{"formula": "CoLiSbO4", "sg": "Imma, orthorhombic", "xc": "r2SCAN+U+rVV10", "calculated least direct gap [eV]": 2.02}
{"formula": "BeHg4Se5", "sg": "I-4, tetragonal", "xc": "DFT-HSE06", "calculated least direct gap [eV]": 0.62}
{"formula": "MnSb2O6", "sg": "P-31m", "measured": "MnSb2O6 (P321): band gap 1.78 eV (nanostructure, photoacoustic spectroscopy)", "xc": "DFT-HSE06", "calculated least direct gap [eV]": 2.91}
{"formula": "CuYTe2", "sg": "P2/m, monoclinic", "xc": "DFT-HSE06", "calculated least direct gap [eV]": 1.16}
{"formula": "ZnCu2GeTeS3", "sg": "Cm, monoclinic", "xc": "DFT-HSE06", "calculated least direct gap [eV]": 1.13}
{"formula": "SnSr2Se4", "sg": "Ama2, orthorhombic", "xc": "DFT-HSE06", "calculated least direct gap [eV]": 2.90}
{"formula": "DyKS2", "sg": "R-3m, rhombohedral", "xc": "DFT-HSE06", "remark": "4f levels left out", "calculated least direct gap [eV]": 4.01, "calculated band gap with spin-orbit coupling [eV]": 3.19}
{"formula": "Ca3TaN3", "sg": "Cmcm", "xc": "DFT-HSE06", "calculated least direct gap [eV]": 1.19}
{"formula": "SrCaTi2Ge2O10", "sg": "P21", "xc": "DFT-HSE06", "calculated least direct gap [eV]": 4.65}
{"formula": "MgMn5O8", "sg": "I-4m2", "xc": "DFT-HSE06", "calculated least direct gap [eV]": 2.79}
{"formula": "Sn2HfO4", "sg": "P42/mbc, tetragonal", "xc": "DFT-HSE06", "calculated least direct gap [eV]": 2.57}
{"formula": "GeSi3", "sg": "I-42d", "xc": "DFT-HSE06", "calculated least direct gap [eV]": 1.19}